DFT results

VZrSe4 (space group P21) by HSEsol -> density of electronic states g(E) within roughly 0.4 eV on either side of the Fermi level 0.147 states/eV per atom, spin polarization near EF 62.11 %, maximum atom-resolved spin moment 1.642 Bohr magnetons
NdCuGa3 (space group I4mm) by PBEsol -> lattice parameter along the a axis 4.175 Å, c lattice constant 10.36 Å, D_calc 7.670 g cm⁻³, average nearest-neighbor distance 2.535 Å, minimum nearest-neighbour distance 2.357 Å [measured: a = 4.191, c = 10.409 Å (200 K, diffraction)]
Bi2Ag3Rb2Cs (space group R-3m), neutral Rb vacancy defect, 32-atom supercell, referenced to the pure elements by r²SCAN -> formation energy E_f 1.93 eV
Ca8Sb5Te (space group I-4), neutral Sb vacancy defect (site 1 of 2), 28 atoms per supercell by PBEsol (remark: doubtful: the average over energy may be far from the value at the Fermi level itself, and can even change the other way) -> density of electronic states g(E) within roughly 0.4 eV on either side of the Fermi level 0.111 states/eV per atom
CsAuI4O12 (space group C2), N substituting for O (site 3 of 6), 8.33% N by LDA -> total spin magnetic moment of the cell 1 Bohr magnetons, maximum atom-resolved spin moment 0.593 Bohr magnetons
Pt4Ni3Fe2 (space group Fmm2) by PBEsol -> density of electronic states g(E) within roughly 0.4 eV on either side of the Fermi level 0.986 states/eV per atom, spin polarization near EF -27.53 %, maximum atom-resolved spin moment 2.925 Bohr magnetons, Fe5Pt4–Ni5Pt4 mixing energy (I4/mmm endmembers as reference) -67.23 meV atom⁻¹
Fe3CrNb2 (space group R-3m), neutral Cr vacancy defect, 24-atom supercell, referenced to the pure elements by PBEsol (remark: doubtful: the cells may be in different spin or electronic states, so their differences needn't come from the stated change) -> formation energy E_f 2.28 eV
TaV5Si2 (space group P-4m2) by r²SCAN -> ΔEf -0.44 eV per atom
Al3Rh2Ru (space group P4/mmm), Al-site Pb (8-fold site), substituted fraction x = 1/12 by PET-OMat-S (machine-learned potential) -> energy of substitution 3.51 eV
Ga4In2Te5Se (space group Cm), 2D sheet, 2 monolayers by r²SCAN+D3(BJ) (remark: doubtful) -> ionization potential 5.14 eV
(001) Zr5S2 surface (space group C2/c), 15.9 Å thick film by LDA (remark: doubtful: it includes the strain energy of another functional's geometry) -> surface energy per unit area 1.93 J/m²
Ag2SiS3 (space group Cmc21) by LMBJ -> orientationally averaged effective hole mass (harmonic average) 1.117 m_e